Computed values

| formula | space group | case | functional | remark | result | measured |
|---|---|---|---|---|---|---|
| YSc4In2N7 | R3m, #160 | - | GGA-PBEsol | - | volume 12 Å³/atom | - |
| Tl3Br2I | P-6m2, #187 | -0.5% uniaxial strain parallel to [0001] | GGA-PBE | - | calculated smallest direct gap 1.690 eV | - |
| Hf5SiN8 | R-3m | - | GGA-PBE | - | calculated smallest direct gap 1.339 eV | - |
| Ba3Mn2Se8 | R-3m, #166 | - | revPBE | - | density of states within about 0.4 eV of the Fermi level 0.403 states/eV per atom; spin polarisation near the Fermi level 84.51 %; largest spin moment on one atom 1.952 μB | - |
| ordered Hf0.5Ti0.5Se2 | Cmmm, #65 | +1.5% uniaxial strain parallel to [100] | r²SCAN | - | density of states within about 0.2 eV of the Fermi level 0.077 states/eV per atom; energy relative to the unstrained cell 2.310 meV/atom; uniaxial stress, positive in tension 2.105 GPa | - |
| W5Si3 | I4/mcm, #140 | +2% uniaxial strain parallel to [001] | PET-OMAD-S (machine-learned potential) | - | volume 14 Å³/atom | - |
| VSn2 | P6422 | +1.2% uniaxial strain along [0001] | GGA-PBE | - | magnetic moment 0.2 μB/atom | - |
| cubic BaCl2 | Fm-3m | - | optB88-vdW | doubtful: it includes the strain energy of another functional's geometry | energy relative to the Pnma structure 19.42 meV/atom | - |
| MnCdB4H16 | Cmm2 | on the lattice of MgCdB4H16 | HSE | - | calculated band gap 4.5 eV | - |
| In2GaAl2Sb5 | Imm2, #44 | - | PET-OMat-S (machine-learned potential) | - | formation energy -0.1 eV/atom | - |
| AgGaSSe | P3m1, #156 | - | RPBE | - | density of states within about 0.2 eV of the Fermi level 0.408 states/eV per atom | - |
| CoNiCu2 | Imm2, #44 | +3% [001] uniaxial strain, lateral dimensions fixed | GGA-PBEsol | - | mean distance to the nearest neighbour 2.464 Å; shortest distance from Ni to its first shell of neighbours 2.464 Å; longest distance from Ni to its first shell of neighbours 2.531 Å | - |
| 1T-TaSe2 | - | biaxially strained by -4.5% in the (0001) plane | optB88-vdW | - | lowest optical phonon at the zone centre (negative if imaginary) 151.7 cm⁻¹ | - |
| kesterite Cu2ZnSnSe4 | I-4, #82 | under 2 GPa pressure | PW91+U | - | volume 23 Å³/atom | Cu2ZnSnSe4 (I-42m) at ambient pressure: volume = 22.93 Å³/atom (diffraction) |
| ordered Ru2As0.5P0.5 | P4mm, #99 | - | r²SCAN | - | lattice constant a 3.809 Å; lattice constant c 5.868 Å; density 9.954 g/cm³; mean distance to the nearest neighbour 2.300 Å | - |
| Sc2Ge2Te5 | P-3m1, #164 | +2.4% equibiaxial strain in (0001), other strain components zero | rev-vdW-DF2 | - | mean distance to the nearest neighbour 2.947 Å; shortest distance from Te to its first shell of neighbours 2.865 Å; longest distance from Te to its first shell of neighbours 3.103 Å | - |
| NbMo3Se8 | P-6m2, #187 | - | GGA-PBE | - | density of states within about 0.4 eV of the Fermi level 0.219 states/eV per atom | - |
| Mg2CdZnS4 | Pm, #6 | biaxially strained by +2.25% in the (010) plane | GGA-PBE | - | hole mass (harmonic mean over directions) 0.464 m_e | - |
| GaAlN2 | R3m | R3m order with 50% unlike pairs | r²SCAN | - | energy relative to the R3m order with 38% unlike pairs -0.819 meV/atom | - |
| MgPbSe2 | R3m, #160 | - | MACE-MPA-0 (machine-learned potential) | - | elastic constant C11 45.74 GPa; elastic constant C12 28.09 GPa; elastic constant C13 22.21 GPa; elastic constant C33 63.73 GPa; elastic constant C44 -1.87 GPa | - |
| Ni5Au2 | C2/m, #12 | biaxially strained by -1% in the (001) plane | GGA-PBE | - | magnetic moment 0.4 μB/atom | - |
| Ag2CoSn | Fm-3m | - | MACE-MPA-0 (machine-learned potential) | - | formation energy 0.3 eV/atom | - |
| GaAlNSb | R3m, #160 | under 4 GPa pressure | DFT-LDA | - | density of states within about 0.2 eV of the Fermi level 0.228 states/eV per atom | - |
| GdNiGa2Al2 | Cmcm, #63 | - | PBE+U | - | formation energy -0.6 eV/atom | - |
| AgBiF4 | R-3m | - | DFT-LDA | - | density 7.482 g/cm³; mean distance to the nearest neighbour 2.322 Å; lattice constant a 4.033 Å; lattice constant c 18.57 Å; mean distance from the Ag site to its 8 nearest neighbours 2.509 Å | - |
| ordered AlAs0.5Sb0.5 | P-4m2, #115 | - | GGA-PBE | - | elastic constant C33 88.51 GPa; elastic constant C44 42.29 GPa; Poisson's ratio (Hill average) 0.255; Vickers hardness (empirical estimate) 5.067 GPa; longitudinal speed of sound in a polycrystal 5.117 km/s; transverse speed of sound in a polycrystal 2.934 km/s | - |
| InGaB2N4 | P-42m, #111 | - | GGA-PBE | - | bulk modulus 222 GPa | - |
| ordered AlSb0.5P0.5 | R3m, #160 | - | MACE-MPA-0+D3(BJ) (machine-learned potential) | - | bulk modulus 76 GPa | - |
| Pd7Se2 | P2_1/c, #14 | biaxially strained by -1.2% in the (010) plane | GGA-PBE | - | density of states within about 0.4 eV of the Fermi level 0.570 states/eV per atom | - |
| ordered MoTe1.5S0.5 | - | isolated sheet, in-plane strain: +1.2%, biaxial | SevenNet-0 (machine-learned potential) | - | lowest optical phonon at the zone centre (negative if imaginary) 49.23 cm⁻¹ | - |
| β-SiC | - | - | MACE-MPA-0 (machine-learned potential) | - | energy relative to the P63mc (form 1) structure -2.47 meV/atom | - |
| GeSiO4 | C2 | +3% biaxial strain in the (010) plane, other dimensions held | rigid-ion Morse (force field) | - | mean in-plane stress, positive in tension 2.544 GPa | - |